DFT results

LaSbSiO₆ (P2₁/m) was studied in DFT (r2SCAN), where its calculated density equals 5.28 g/cm³, its signed distance to the hull of all other phases (positive above) equals 159 meV atom⁻¹ and its cohesive energy per atom equals 5.70 eV per atom. LaGdBi (I4/mmm) was studied in DFT (r2SCAN), where its ΔHf equals -0.9 eV per atom. BeAl2S4 (I-4) was studied in DFT (r2SCAN), where its average volume per atom equals 19 Å^3/atom. elpasolite YNaRb₂F₆ was studied in r2SCAN0, where its calculated Eg^dir equals 10.19 eV, its calculated density equals 3.87 g/cm³ and its signed distance to the hull of all other phases (positive above) equals 6 meV atom⁻¹. Ir₄NiLa (Cmmm) was studied in DFT (r2SCAN), where its calculated density equals 15.69 g/cm³, its cohesive energy per atom equals 6.49 eV per atom and its DOS at the Fermi level equals 0.97 per eV per atom. Within hybrid DFT (HSE06), Ru₂O₅ (C2/c) is found to have a calculated Eg^dir of 1.18 eV. Within hybrid DFT (HSE06), RbSbO₂F₂ (P4/mbm) is found to have an average volume per atom of 16 Å^3/atom. Within DFT-PBEsol, Ir₄KO₈ (I4/m) is found to have an average volume per atom of 12 Å^3/atom. When Ir4KO8 (I4/m) is measured, the volume is 12.23 Å³/atom (110 K, diffraction). MgF₂·4H₂O (C2/m) was studied in GW (G0W0@r2SCAN), where its calculated bandgap equals 10.3 eV. TiAl₂BeO₆ (P1̄) was studied in DFT (r2SCAN), where its net spin moment equals 0.0 μB per atom. CrTe₂ (Fd3̄m) was studied in DFT (r2SCAN), where its net spin moment equals 0.9 μB per atom. In experiments on CrTe2 (P-3m1), the saturation moment per atom is 0.7 μB (magnetisation). Within r2SCAN+rVV10, KCuSiAs2 (I-4m2) is found to have a calculated bandgap of 0.0 eV. Within DFT (r2SCAN), AgBaYSe3 (Cmcm) is found to have a calculated density of 5.80 g/cm³, a signed distance to the hull of all other phases (positive above) of -20 meV atom⁻¹ and a cohesive energy per atom of 4.58 eV per atom. Pb₂BaCl₆ (Pnma) was studied in HSEsol, where its ΔHf equals -1.8 eV per atom. W₄Si₈N₁₆Se₃ (P1) was studied in hybrid DFT (HSE06), where its calculated bandgap equals 2.1 eV. Within r2SCAN+rVV10, Cu₂BaTe₂ (Pnma) is found to have a compression modulus of 55 GPa. Within DFT-PBE, V₃AgO₇ (C2) is found to have a ΔHf of -2.0 eV per atom. Within DFT (r2SCAN), OsCo₂Na₅O₈ (C2/m) is found to have a ΔHf of -1.5 eV per atom. LiCr2O4 (Pmn21) was studied in r2SCAN+U, where its highest magnetic moment on any atom equals 2.19 μ_B, its magnetization equals 0.88 T, its abs((N_↑ − N_↓)/(N_↑ + N_↓)) at EF equals 100 % and its energy of the lowest non-ferromagnetic order relative to the ferromagnetic state equals 36 meV per magnetic atom. Within DFT-PBE, RhTi₃ (Pm3̄n) is found to have a net spin moment of 0.0 μB per atom. PbCO₃ (R3m) (gap: HSE06, wavelength: 589, thickness: 500) was studied in r2SCAN+rVV10 with independent particles and HSE06's gap, where absorption reaches 1 per μm (remark: by direct transitions alone, 0.08 eV above the indirect gap), where its absorption onset (α = 1 μm⁻¹) equals 4.90 eV. Sc₂BaF₈ (C2/m) was studied in DFT (r2SCAN), where its net spin moment equals 0.0 μB per atom. Within r2SCAN+U, NiLiF₄ (P1) is found to have a ΔHf of -2.3 eV per atom. AuLi₂K₃Te₃ (P6₃/mmc) was studied in DFT-PBE, where its calculated density equals 4.08 g/cm³, its signed distance to the hull of all other phases (positive above) equals 29 meV atom⁻¹, its cohesive energy per atom equals 2.71 eV per atom and its DOS at the Fermi level equals 0.012 per eV per atom. AgLaSb₂ (P4/nmm) was studied in r2SCAN+rVV10, where its calculated density equals 7.70 g/cm³, its signed distance to the hull of all other phases (positive above) equals -63 meV atom⁻¹, its cohesive energy per atom equals 4.11 eV per atom and its DOS at the Fermi level equals 0.17 per eV per atom. Ga₃Be₄Mn₅ (P4/mmm) was studied in r2SCAN+rVV10, where its average volume per atom equals 11 Å^3/atom. Within DFT (r2SCAN), U₃P₃S (R3̄) is found to have a calculated density of 9.54 g/cm³, a signed distance to the hull of all other phases (positive above) of 78 meV atom⁻¹, a cohesive energy per atom of 5.54 eV per atom and a DOS at the Fermi level of 0.49 per eV per atom. BeEuSiO₄ (P6₃) was studied in DFT (r2SCAN), where its ΔHf equals -3.1 eV per atom. Within DFT-PBE, VCs₃Se₄ (P2₁/m) is found to have a net spin moment of 0.0 μB per atom. BiTeBr (P3m1) was studied in r2SCAN+D4, where its average volume per atom equals 36 Å^3/atom. G-phase Co₁₆Nb₆Si₇ was studied in DFT (r2SCAN), where its average volume per atom equals 12 Å^3/atom. Zr₃O₄S₂ (P3̄m1) was studied in DFT (r2SCAN), where its shear modulus of elasticity equals 24 GPa and its elastic modulus equals 60 GPa.